{"formula": "hcp gold", "xc": "r²SCAN", "V/N [Å³ per atom]": 17.6, "experiment": "volume 17.77 Å³/atom (diffraction)"}
{"formula": "cubic cadmium peroxide", "xc": "HSE", "V/N [Å³ per atom]": 12.5}
{"formula": "AsNO", "sg": "Cc", "xc": "SCAN+rVV10", "V/N [Å³ per atom]": 14.7}
{"formula": "AuCoPSr2", "sg": "P4/mmm", "xc": "HSE", "V/N [Å³ per atom]": 27.3}